[PET-OMAD-S (machine-learned potential)] hexagonal La2O3 in P-3m1 (remark: doubtful: it relaxed to a cell whose proportions differ from the given one's by over 8%): mean atomic volume = 16 Å³/atom [experimental value: La2O3 (Ia-3): volume 18.62 Å³/atom (diffraction)]
[MACE-MPA-0 (machine-learned potential)] sphalerite (ZnS), (001) plane strained biaxially by +1%: mean atomic volume = 20 Å³/atom [experimental value: unstrained ZnS (F-43m): volume 19.78 Å³/atom (diffraction)]
[DFT (PBE)] AlBN2 in P3m1, -1.2% biaxial strain in the (10-10) plane: mean atomic volume = 8 Å³/atom
[WC] B3 ZnO, (001) plane strained biaxially by -2%: mean atomic volume = 12 Å³/atom [experimental value: unstrained ZnO (P63mc): volume 11.90 Å³/atom (293 K, diffraction)]